DFT results

compound; symmetry; theory; remark; top zone-centre optical mode [cm⁻¹]; measured
SiC; P3m1, #156; PET-OMAD-S (machine-learned potential); without LO-TO splitting; 910; SiC (3-layer polytype, F-43m): highest zone-centre phonon = 795 cm⁻¹ (Raman)